Simulation summary

According to a Pourbaix diagram (r2SCAN, with tabulated energies of ions and oxides), Mg$_2$Ge$_3$O$_6$(OH)$_4$ [P1, #1] (pH: 13) has an aqueous decomposition free energy ΔG$_{pbx}$ at 1.23 V and pH 13 of 0.04 eV per atom, an atomic fraction lost to dissolution or gas evolution at pH 13 and 1.23 V (excluding O and H) of 33 % and a volume of oxygen-bearing solid decomposition products relative to the original volume at 1.23 V and pH 13 of 0.8.